Computed values

thiophosphoryl trifluoride (space group Pmn2_1, #31), pressure: 1 GPa by PET-MAD-S 1.6+D3(BJ) (machine-learned potential) -> volume 16.4 Å³ per atom
FeC2N2S2 (space group C2/m, #12), +1.5% uniaxial deformation along [100] by r2SCAN (remark: not the ground state) -> theoretical Eg 0.36 eV [experiment: unstrained FeC2N2S2 (C2/m): band gap 3.2 eV (powder, diffuse reflectance)]
stannite Cu2HgGeTe4 (space group I-42m), on the lattice of Cu2HgSnTe4 by PET-OMAD-S (machine-learned potential) (remark: without LO-TO splitting) -> highest Γ-point phonon frequency 199 1/cm
Ti6Ga2BC (space group C2/m, #12) by PBEsol -> volume 14.1 Å³ per atom
CsKCd2As2 (space group P-3m1, #164) by PET-OMat-S+D3(BJ) (machine-learned potential) -> Hill shear modulus 17.48 GPa, E_Hill 43.06 GPa, C11 73.60 GPa, C12 27.58 GPa, C13 9.31 GPa, C33 30.91 GPa
CuO (space group F-43m), -2.4% uniaxial strain along [110] by LDA -> electronic density of states near the Fermi level (within about 0.2 eV) 1.107 states/eV per atom, average band velocity magnitude at EF 2.917 10⁵ m/s, total energy per atom referenced to zero strain 0.983 meV atom⁻¹, σ_uniaxial (tensile > 0) -1.224 GPa
H2Hg2O3 (space group P-3m1) by vdW-DF-cx -> frequency of the lowest Γ-point optical mode (negative values denote imaginary frequencies) -167.5 1/cm
HfZr2N3 (space group P-6m2, #187), lattice parameters set to HfNb2N3 values by r2SCAN -> average nearest-neighbour interatomic distance 2.221 Å, mean distance between the zirconium site and the 6 closest atoms 2.238 Å
Co4SbAs3S4 (space group P1, #1) by LDA -> enthalpy of mixing ΔH_mix from the Pca21 end members CoAsS and CoSbS 20.19 meV atom⁻¹
Cd3ZnTe4 (space group Pmm2, #25) by PET-MAD-S 1.6 (machine-learned potential) -> bulk modulus 40 GPa
Fr2AsCl5 (space group I4mm, #107), +1.5% biaxial strain in (001), no Poisson relaxation by PBEsol (remark: without LO-TO splitting) -> highest Γ-point phonon frequency 358 1/cm
RaMg2SeS2 (space group Immm, #71) by HISS -> theoretical Eg 3.31 eV
Au2In2S3Se (space group C2, #5) by HSE06 -> volume 26.2 Å³ per atom
Ti3Zn2In (space group Cmmm) by HSE06 (remark: without LO-TO splitting) -> highest Γ-point phonon frequency 259 1/cm
Pt3TeS2Se3 (space group Cm, #8) by rev-vdW-DF2 -> electronic density of states near the Fermi level (within about 0.4 eV) 0.233 states/eV per atom
Mg2CdZnO4 (space group R-3m, #166), +1% uniaxial deformation along [0001] by LDA+U -> theoretical minimum vertical band gap 1.911 eV
Sc3InS6 (space group R3, #146) by r2SCAN -> mh* (harmonic average over directions) 0.540 m_0
MgPdO3 (space group P6_322, #182) by r2SCAN+D3(BJ) -> mh* (harmonic average over directions) 3.167 m_0
Ga7PAs4Sb2 (space group R3m, #160) by PBEsol (remark: without LO-TO splitting) -> highest Γ-point phonon frequency 344 1/cm
Nb4Pt (space group C2/m, #12) by PBEsol -> bulk modulus 208 GPa
SnCd3SSe3 (space group R3m, #160), pressure: 1 GPa by r2SCAN -> theoretical Eg 0.00 eV
GaAlAs2 (space group C2/m, #12) by r2SCAN -> ΔEf -0.32 eV per atom
NbRuIrMo (space group Pmmm, #47) by LDA -> volume 14.7 Å³ per atom
BaAuIn3 (space group I4mm, #107), biaxial ε∥ = -2%, (110) plane by r2SCAN -> (110) out-of-plane strain 2.048 %